DFT results

PET-OMat-S (machine-learned potential) run on lead zirconium niobium oxide (Pb2ZrNbO6) (P4/mmm), under +2.4% shear between [110] and [001] (remark: doubtful: the cells may differ in a second way, such as a distortion that only some of them made, so their differences needn't come from the stated change) finished: strain energy per atom = 0.840 meV atom⁻¹, tangential stress = 1.411 GPa
HSE06@PBE run on SnSi5C6 (Cm), +2.4% biaxial strain in (001), no Poisson relaxation finished: calculated bandgap = 1.96 eV
r2SCAN run on manganese monoantimonide (P6_3/mmc) finished: net spin moment = 1.67 μB per atom [lab value: saturation moment per atom = 1.76 μB (NiAs type)]
PBEsol run on lanthanum orthoniobate (P-4m2), under 12 GPa finished: cell parameter a = 3.546 Å, c = 5.537 Å, calculated density = 7.056 g/cm^3, nearest-neighbor distance averaged over all atoms = 2.133 Å, mean distance between the lanthanum site and the 8 closest atoms = 2.395 Å [lab value: LaNbO4 (monoclinic, C2/c) at ambient pressure: density = 5.906 g/cm³ (powder, X-ray density, XRD unit cell)]
PBE run on Si3Ge3N8 (Pm), (001) plane strained biaxially by -2.25% (remark: doubtful: it includes the strain energy of another functional's geometry) finished: strain energy per atom = 25.80 meV atom⁻¹
PBEsol+D3(BJ) run on magnesium zinc oxide (Mg3ZnO4) (Pm-3m) finished: bulk elastic modulus = 177 GPa
Tersoff (force field) run on Ge3Si (P-6m2), -1.5% uniaxial strain along [0001] finished: strain energy per atom = 2.589 meV atom⁻¹, tension-positive uniaxial stress = -2.479 GPa
r2SCAN run on Cs2AgInI6 (Fm-3m) finished: formation energy per atom = -1.19 eV atom⁻¹
MACE-MPA-0 (machine-learned potential) run on CoCu2 intermetallic (I4/mmm) finished: min. optical phonon freq. at Γ (imag. as negative) = 137.2 1/cm
GW (G₀W₀@PBE) run on alpha-GeSe (Pnma), +1.5% uniaxial strain along [001], other dimensions held finished: calculated bandgap = 1.25 eV [lab value: unstrained GeSe (Pnma): band gap = 1.0 eV (single crystal, optical absorption)]
HSE06 run on ZrI4 (P2/c), +2.4% uniaxial strain along [100] finished: calculated minimum direct band gap = 2.603 eV
r2SCAN+D3(BJ) run on WZ aluminium arsenide finished: shear modulus (VRH average) = 43.65 GPa, polycrystalline Young's modulus (Hill) = 110.5 GPa, elastic modulus C11 = 142.9 GPa, elastic modulus C12 = 53.99 GPa, elastic modulus C13 = 37.19 GPa [lab value: AlAs (F-43m): shear modulus = 42.4 GPa, Young's modulus = 116 GPa]
RPBE run on Ge5Si (Imm2), -3% [100] uniaxial strain finished: V/N = 23.6 Å3/atom
LDA run on Ni6GaSn intermetallic (P-6m2), (0001) plane strained biaxially by +3.6% finished: strain energy per atom = 28.72 meV atom⁻¹, average in-plane stress (tensile positive) = 10.57 GPa
BLYP run on scandium gallium aluminum nitride (ScGaAl2N4) (Pm) (remark: doubtful) finished: hole eff. mass (directional harmonic avg.) = 3.617 mₑ
PBE+D3(BJ) run on γ-indium(II) selenide (R3m) finished: shear modulus (VRH average) = 14.89 GPa, polycrystalline Young's modulus (Hill) = 37.73 GPa, elastic modulus C11 = 64.12 GPa, elastic modulus C12 = 20.51 GPa, elastic modulus C13 = 13.36 GPa
PBE run on ZrOHCl (Pmm2), +0.8% biaxial strain in the (001) plane finished: cell parameter a = 3.114 Å, lattice parameter b = 3.353 Å, c = 5.554 Å, calculated density = 4.115 g/cm^3, nearest-neighbor distance averaged over all atoms = 1.706 Å, perpendicular strain ε_⊥ along the (001) normal = -0.420 %
PBE run on scandium chromium tin carbide (ScCr5Sn2C2) (I4/mmm) finished: formation energy per atom = -0.02 eV atom⁻¹
EAM (force field) run on CoCu intermetallic (P4/nmm) finished: V/N = 11.5 Å3/atom
PET-MAD-S 1.6 (machine-learned potential) run on lithium lanthanum tin selenide (Li2La2Sn3Se10) (I4/mmm), under 4 GPa finished: V/N = 22.9 Å3/atom
MACE-MPA-0 (machine-learned potential) run on CoPtFe2 intermetallic (P2/m) finished: min. optical phonon freq. at Γ (imag. as negative) = 55.87 1/cm
PBE run on AgInPI (R3m) finished: V/N = 25.8 Å3/atom
rev-vdW-DF2 run on PtP2SnSe6 (C2) finished: electron effective mass m* = 0.54 mₑ
rVV10 run on HfPtS4 (P2/m), -1.5% biaxial strain in the (100) plane finished: calculated minimum direct band gap = 0.895 eV